| Compound | Space group | System | experiment | Method | Remark | Bulk modulus [GPa] |
|---|---|---|---|---|---|---|
| Mg3LuSc2 | P-3m1 | - | - | GGA-PBEsol | - | 50 |
| Ir3Sn2S2 | #166 | - | - | SevenNet-l3i5 (machine-learned potential) | - | 108 |
| Cd4Te3Se | #8 | - | - | GGA-PBEsol | - | 43 |
| GaAlN2 | #123 | -1.2% (001) biaxial strain | - | GGA-PBEsol | - | 263 |
| B4AsN3 | #215 | - | - | PET-OMAD-S (machine-learned potential) | - | 264 |
| CaZn5 | P6/mmm | - | - | GGA-PBEsol | - | 73 |
| SnGe | #51 | - | - | GGA-PBEsol | - | 52 |
| zinc tin diphosphide | #122 | at the lattice parameters of ZnSnAs2 | unstrained ZnSnP2 (chalcopyrite, I-42d): bulk modulus 69.4 GPa (298 K) | PET-OMAD-S (machine-learned potential) | - | 40 |
| potassium bromate | #160 | - | bulk modulus 18.8 GPa (powder, high-pressure X-ray diffraction) | PET-OMat-S (machine-learned potential) | - | 13 |
| Ga2BP3 | P3m1 | - | - | GGA-PBE | - | 93 |
| CuAl | #194 | - | - | GGA-PBEsol | - | 121 |
| B1 scandium monoantimonide | - | - | bulk modulus 58 GPa | PET-OMAD-S (machine-learned potential) | - | 68 |
| HfMoC | #156 | - | - | r²SCAN | - | 222 |
| Cs3RbF4 | Pm-3m | - | - | DFT-LDA | - | 35 |
| TaTiC | #156 | - | - | PET-OMat-S (machine-learned potential) | doubtful: the cell is unstable against strain in DFT | 184 |
| hcp magnesium metal | - | - | bulk modulus 35.4 GPa (300 K) | GGA-PBEsol | - | 38 |
| Pd2CuSb | #156 | - | - | PET-OMat-S (machine-learned potential) | - | 99 |
| CuWAl6 | #123 | - | - | SevenNet-l3i5 (machine-learned potential) | - | 121 |
| rutile magnesium difluoride | - | at p = 3 GPa | MgF2 (P42/mnm) at ambient pressure: bulk modulus 101.9 GPa (adiabatic) | GGA-PBEsol | - | 115 |
| GaInAs2 | I-42d | - | - | SevenNet-0 (machine-learned potential) | - | 48 |
| rock-salt YS | Fm-3m | - | bulk modulus 96.9 GPa (single crystal, sound velocity at 30 MHz) | GGA-PBEsol | - | 104 |
| TiTaW2 | #123 | - | - | r²SCAN | - | 229 |
| Hf3ZrN4 | P-6m2 | - | - | PET-OMAD-S (machine-learned potential) | - | 241 |
| In2AlN3 | I-4m2 | - | - | GGA-PBEsol | - | 156 |